Ta2AlC MAX phase (space group P63/mmc); r2SCAN, intrinsic part, bands filled at 300 K; spin Hall conductivity (r2SCAN): -429 ħ/e S/cm; r2SCAN spin Hall conductivity with spin polarization parallel to the spin current: 91 ħ/e S/cm
alpha-manganese molybdate; r2SCAN; cell volume per atom: 14.1 Å³ per atom [observed: volume 14.23 Å³/atom (diffraction)]